Simulation summary

According to r²SCAN+rVV10, AlAsSiS [P3m1, #156] has a calculated smallest direct gap of 2.363 eV.
At the HSE06 level, ordered Ge0.75Si0.25O2 [R-3, #148] (in the Sn3SiO8 lattice) shows a calculated smallest direct gap of 0.980 eV.
According to vdW-DF3-opt2, GaAl2P2Sb [I-4m2, #119] ((001)-plane biaxial strain: +1%) has a calculated smallest direct gap of 1.000 eV.
At the mBEEF level, HfV2O4 [I41/amd] shows a calculated smallest direct gap of 1.983 eV.
At the evGW0@r²SCAN level, InGa3NP2As [Pmm2] (-1.5% biaxial strain in the (001) plane) shows a calculated smallest direct gap of 0.659 eV.
At the rVV10 level, 1T-HfSe2 [P-3m1, #164] (+1.6% strain along the [1-100] axis, no transverse cell relaxation) shows a calculated smallest direct gap of 1.262 eV. In the lab, unstrained HfSe2 (1T, P-3m1) shows a smallest direct gap of 2.02 eV (reflectivity).
According to HSE12s, 2H-BaNiO3 [P63/mmc, #194] has a calculated smallest direct gap of 3.543 eV.
According to HISS+SOC, HfPtS2Se2 [C2/m, #12] has a calculated smallest direct gap of 1.491 eV.
At the r²SCAN level, ScAuO2 [R-3m] (+3% biaxial strain in the (0001) plane) shows a calculated smallest direct gap of 2.394 eV.
At the evGW0@r²SCAN level, ordered Mg0.5Hg0.5Se [P21/m, #11] shows a calculated smallest direct gap of 1.605 eV.
According to B1WC, antiperovskite Ca3SnO [Pm-3m, #221] has a calculated smallest direct gap of 0.581 eV.
At the HSEsol level, ilmenite-type ZnSnO3 shows a calculated smallest direct gap of 3.301 eV. When it is measured, the optical gap is 3.7 eV (at an unstated temperature, by optical absorption).
According to evGW@r²SCAN, InGa6As7 [I-4m2, #119] has a calculated smallest direct gap of 1.271 eV.
According to HSE06+D3(BJ), GaS [R3m, #160] (ε_biax = +3% in the (0001) plane, all other strains zero) has a calculated smallest direct gap of 2.088 eV. Experimentally, unstrained GaS (P63/mmc) has a smallest direct gap of 2.8 eV (298 K, approximate one-photon absorption edge).
At the M06-2X level, SrPdH2 [R-3m, #166] shows a calculated smallest direct gap of 3.583 eV.
At the BLYP level, Ag2ZnSiO4 [I-42m, #121] shows a calculated smallest direct gap of 0.816 eV.